Calculated properties

formula, symmetry, system, measured, method, remark, result
SrSbSe2F, P4/nmm, -, -, PBE+D3(BJ), -, volume 23.7 Å³ per atom
ordered BiTe0.5Se0.5, P3m1, constrained to the Sb2TeSe lattice, -, HSE06, "doubtful: the step to a band edge, which was taken from another method's bands, may not hold here", calculated band gap 0.24 eV
ordered Hf0.5Ti0.5GeO4, I-4m2, constrained to the HfZrGe2O8 lattice, -, r²SCAN, -, calculated smallest direct gap 2.916 eV
TiHfCN, P4/mmm, -, -, optB88-vdW, without LO-TO splitting, highest zone-center phonon frequency 593 cm⁻¹
hexagonal-diamond Ge, -, pressurized to 1.5 GPa, "Ge (4-layer polytype, P63/mmc) at ambient pressure: highest zone-centre phonon = 299 cm⁻¹ (powder, Raman)", PET-MAD-S 1.6 (machine-learned potential), without LO-TO splitting, highest zone-center phonon frequency 298 cm⁻¹
ordered Hg0.5Zn0.5Te, P-4m2, -, -, PBE+D3(BJ), -, volume 32.0 Å³ per atom
RuIr3O8, C2/m, -, -, r²SCAN, -, shortest distance from Ir to its first shell of neighbours 1.962 Å; longest distance from Ir to its first shell of neighbours 2.007 Å
MgAgCu, Imma, -, -, GGA-PBEsol, -, density of states within about 0.2 eV of the Fermi level 0.392 states/eV per atom
layered LiCoO2, R-3m, "+1.5% uniaxial strain along [0001], other dimensions held", -, GGA-PBE, -, lowest optical phonon at the zone centre (negative if imaginary) 206.2 cm⁻¹
Nb3W2Mo, P3m1, uniaxial strain ∥ [11-20]: +1.6%, -, revPBE, -, density of states within about 0.2 eV of the Fermi level 0.661 states/eV per atom
ordered W0.5Mo0.5O3, P2_1, -, -, GGA-PBE, -, formation energy -2.06 eV per atom
ordered Na0.5Li0.5MnO2, P2/m, -, -, MACE-MPA-0 (machine-learned potential), -, lowest optical phonon at the zone centre (negative if imaginary) 88.45 cm⁻¹
Si3GeSn2, Imm2, -, -, WC, -, density of states within about 0.2 eV of the Fermi level 0.082 states/eV per atom
CsBe3CoF9, P-6c2, -, -, PBE+U, -, lattice constant a 6.917 Å; lattice constant c 9.842 Å
ordered Cd0.5Hg0.5BeS2, P3m1, uniaxial strain ∥ [0001]: +1.5%, -, GGA-PBEsol, doubtful, static dielectric constant 12.1
rutile SnO2, -, -, "shear modulus = 101.8 GPa (single crystal, average of measured elastic constants), Young's modulus = 230 GPa (typical, dense ceramic), C11 = 261.7 GPa (cassiterite (rutile structure), 298 K), C12 = 177.2 GPa (single crystal), C13 = 155.5 GPa (cassiterite (rutile structure), 298 K), C33 = 449.6 GPa (single crystal)", GGA-PBEsol, -, shear modulus (Hill average) 87.75 GPa; Young's modulus (Hill average) 228.2 GPa; elastic constant C11 228.7 GPa; elastic constant C12 161.3 GPa; elastic constant C13 142.9 GPa; elastic constant C33 402.8 GPa
AlSb, Pmmn, "biaxially strained by +1.6% in the (100) plane, cell otherwise fixed", -, WC, -, density of states within about 0.2 eV of the Fermi level 0.520 states/eV per atom; mean Fermi velocity 7.148 10⁵ m/s
3R-MoS2, R3m, +1.5% biaxial strain in the (0001) plane, unstrained MoS2 (R3m): volume = 17.68 Å³/atom (diffraction), LDA, -, volume 17.2 Å³ per atom
BaPb2As2O8, P1, "(010) biaxial strain, ε = -2%", -, GGA-PBEsol, -, calculated smallest direct gap 3.660 eV
LaSi2, P4_332, -, "LaSi2 (tetragonal, ThSi2 type, I41/amd): density = 5 g/cm³", GGA-PBE, -, density 4.851 g/cm³; mean distance to the nearest neighbour 2.640 Å; lattice constant a 6.440 Å; mean distance from the La site to its 8 nearest neighbours 3.231 Å
C49 ZrSi2, -, "(001) biaxial strain, ε = +1%", "unstrained ZrSi2 (Cmcm): band gap = 0 eV (metallic, no gap)", GGA-PBEsol, -, calculated band gap 0.00 eV
AgCu2Sn, Pm, uniaxial strain ∥ [010]: +1.6%, -, LDA, -, volume 14.9 Å³ per atom
ZrBr4, P2/c, "(001) biaxial strain, ε = -3%", -, r²SCAN+D3(BJ), -, "energy relative to the unstrained cell 5.302 meV/atom; mean in-plane stress, positive in tension -0.800 GPa"
Fe3CoB4, Pm, uniaxial strain ∥ [010]: +3%, -, GGA-PBE, -, net magnetic moment 0.41 μB per atom
Mn3Ni3AsP2, P-62m, -, -, PET-OMat-S (machine-learned potential), not the ground state, lowest optical phonon at the zone centre (negative if imaginary) 108.0 cm⁻¹
CuIn, R-3m, -, -, r²SCAN, -, lattice constant a 3.133 Å; lattice constant c 12.56 Å; density 8.320 g/cm³; mean distance to the nearest neighbour 2.767 Å
ordered AlP0.25As0.75, Pmm2, -, -, GGA-PBE, -, calculated band gap 1.33 eV
CaHgBi, P-62m, -, -, MACE-MPA-0 (machine-learned potential), -, elastic constant C11 33.22 GPa; elastic constant C12 38.73 GPa; elastic constant C13 21.24 GPa; elastic constant C33 42.10 GPa; elastic constant C44 -1.41 GPa
SnSSe, P-3m1, -2.4% biaxial strain in the (0001) plane, -, PBE+D3(BJ), -, volume 23.4 Å³ per atom
Mg2VO4, Fd-3m, spins ferromagnetic, -, LDA, "doubtful: the average over energy may be far from the value at the Fermi level itself, and can even change the other way", density of states within about 0.4 eV of the Fermi level 0.364 states/eV per atom
ordered NiSi0.25Ge0.75, Pm, uniaxial strain ∥ [001]: +1%, -, GGA-PBEsol, -, volume 12.9 Å³ per atom
FeNiB, Ima2, "+2.4% uniaxial strain along [010], other dimensions held", -, LDA, -, density of states within about 0.2 eV of the Fermi level 0.781 states/eV per atom; spin polarisation near the Fermi level -45.85 %; largest spin moment on one atom 2.146 μB